DFT results

1. tetragonal Fr5CuO2Po (P4/mmm, tetragonal), +1.5% strain applied along the [110] axis: LC-ωPBE theoretical band-gap energy 6.03 eV
2. orthorhombic SrSe4 (Cmmm, orthorhombic): DFT (LDA) formation enthalpy -0.68 eV atom⁻¹
3. orthorhombic ruthenium diboride, +1% equibiaxial strain in (010), other strain components zero: DFT-PBEsol λ_ep 0.406, mean free path of electrons at 300 K 7.608 nm; vs experiment: unstrained RuB2 (Pmmn): electron–phonon coupling constant = 0.45 (polycrystal, by McMillan's formula, McMillan formula)
4. trigonal NaRhSe2 (P-3m1, trigonal): DFT (r2SCAN) cell volume per atom 20.4 Å^3/atom
5. Ba3SrGe2Te8 (Pm): PET-OMat-S (machine-learned potential) formation enthalpy -1.01 eV atom⁻¹
6. hexagonal Sr2Si3Al (P-6m2, hexagonal): DFT (r2SCAN) phonon-limited in-plane resistivity ρ_ab at 300 K 35.47 micro-ohm cm, c-axis electron-phonon resistivity at 300 K 128.9 micro-ohm cm, λ_ep 0.921, mean free path of electrons at 300 K 3.837 nm
7. triclinic Sb2SnSe5 (P1, triclinic), -2.4% equibiaxial strain in (001), other strain components zero: GW (G0W0@HSE06) theoretical band-gap energy 2.36 eV
8. ScAg (Cmcm): DFT-PBEsol ρ_calc 6.433 g/cm³, mean nearest-neighbour (NN) spacing 2.865 Å, a-axis length 3.232 Å, cell parameter along the b axis 10.55 Å, lattice parameter c 4.630 Å, mean Sc-site bond distance (CN = 7) 2.901 Å
9. tetragonal InGa6P7 (I-4m2, tetragonal): GFN1-xTB (tight binding) compression modulus 71 GPa
10. half-Heusler TiPtGe (F-43m, cubic): hybrid DFT (HSE06) theoretical minimum direct band gap 2.552 eV
11. ZrInZn2 (P4/mmm): PET-OMAD-S (machine-learned potential) cell volume per atom 17.7 Å^3/atom
12. monoclinic ZrSSe (C2/m, monoclinic): r2SCAN+rVV10 (remark: without LO-TO splitting) top zone-centre optical mode 315 1/cm